Q: What does r2SCAN give for triiron silicide [Fm3̄m]?
A: The volumetric expansion from zero-point vibrations relative to the static lattice is 0.80 % of volume, the average atomic volume at 300 K is 11.30 A^3/atom, the crystal density (300 K) is 7.18 g cm⁻³, the bulk modulus without zero-point or thermal effects is 175 GPa, the 0 K bulk modulus is 170 GPa and the 300 K bulk modulus is 164 GPa.
Experiment gives Fe3Si (Fm-3m) a volume of 11.34 Å³/atom (diffraction) and a density of 7.191 g/cm³ (single crystal, 293 K).

Task: estimate the r2SCAN+rVV10 result for YCI [C2/m].
Answer: N(EF) with SOC 0.33 per eV per atom

Task: estimate the r2SCAN+SOC result for holes in Ga₄GeSb₂Te [I4̄2m] (remark: The undoped crystal's own electrons and holes change the coefficient by 10 μV/K or more up to 10¹⁸ per cm³ at 600 K and up to 10¹⁹ at 900 K, and the second set's often at heavier doping and lower temperature too. Those values, of which some even have their sign reversed, hang on the gap, and on giving electrons and holes the same relaxation time. r2SCAN usually makes a gap too narrow. HSE06 gives these bands a gap of 0.74 eV).
Answer: Seebeck coefficient at 300 K and a carrier concentration of 1e+18 cm⁻³ 372 μV K⁻¹, Seebeck coefficient at 300 K and a carrier concentration of 1e+19 cm⁻³ 202 μV K⁻¹ and Seebeck coefficient at 300 K and a carrier concentration of 1e+20 cm⁻³ 75 μV K⁻¹

Q: What does r2SCAN give for Zn₂SnGeAs₄ [I4̄] (at 600 K)?
A: The median mean free path of heat carriers is 97 nm, the median group velocity of heat-carrying phonons is 2.4 km s⁻¹ and the median phonon scattering time for heat-carrying modes is 36 ps.

Task: estimate the HSE06+SOC result for holes in Sr2MgSbAs [Cmc21].
Answer: Seebeck coefficient at 300 K and a carrier concentration of 1e+18 cm⁻³ 454 μV K⁻¹, Seebeck coefficient at 300 K and a carrier concentration of 1e+19 cm⁻³ 264 μV K⁻¹, Seebeck coefficient at 300 K and a carrier concentration of 1e+20 cm⁻³ 116 μV K⁻¹ and Seebeck coefficient at 300 K and a carrier concentration of 1e+21 cm⁻³ 30 μV K⁻¹

Q: What does r2SCAN give for ErAsSe [Pnma] (at 600 K) (remark: metallic, and in good metals electrons carry most of the heat; the lattice part leaves out scattering by electrons, so may be too high)?
A: The intragrain lattice thermal conductivity along a for a grain size of 100 nm is 1.0 W/m·K, the κL ∥ b (within one 100 nm grain) is 3.2 W/m·K and the κL along c in a single 100 nm grain is 2.8 W/m·K.

Q: What does r2SCAN+SOC give for LuBiO₄ [C2/c] (remark: The undoped crystal's own electrons and holes change the coefficient by 10 μV/K or more up to 10¹⁹ per cm³ at 900 K, and the second set's often at heavier doping and lower temperature too. Those values, of which some even have their sign reversed, hang on the gap, and on giving electrons and holes the same relaxation time. r2SCAN usually makes a gap too narrow. HSE06 gives these bands a gap of 2.07 eV)?
A: The intrinsic S at T = 600 K (DOS scattering model) is -794 μV K⁻¹ and the intrinsic S at T = 900 K (DOS scattering model) is -510 μV K⁻¹.

Task: estimate the r2SCAN result for BaCeN2 [P63/mmc] (at 300 K).
Answer: median mean free path of heat carriers 7.0 nm, median group velocity of heat-carrying phonons 2.3 km s⁻¹ and median phonon scattering time for heat-carrying modes 3.6 ps